Compound; Space group; Case; Theory; Remark; Volume [Å³/atom]; experiment
Ta-Hg compound TaHg5; P4/mmm, #123; -; DFT-r2SCAN; doubtful: it relaxed to a cell whose proportions differ from the given one's by over 8%; 23.3; -
lead tin zinc telluride (Pb2SnZnTe4); Pm, #6; -; PET-OMat-S (machine-learned potential); -; 39.5; -
Mn6NiBi2; P-62m; -2% biaxial strain in the (10-10) plane; DFT-HSE06; -; 19.7; -
iridium germanide (IrGe4); P3_121, #152; (0001) in-plane biaxial strain of -1.5%; DFT-HSE06; -; 17.0; -
magnesium aluminum oxide (Mg2AlO4); I4/mmm, #139; -; DFT-r2SCAN; -; 9.8; -
C3H12GaN; R3m; -; HSE06+D3(BJ); -; 9.1; volume 9.78 Å³/atom (150 K, diffraction)
Pd-In compound PdIn6; P4/mmm, #123; -; DFT-PBEsol; -; 24.0; -
cadmium tin selenide (Cd3SnSe4); I-42m, #121; -; DFT-PBEsol; -; 30.3; -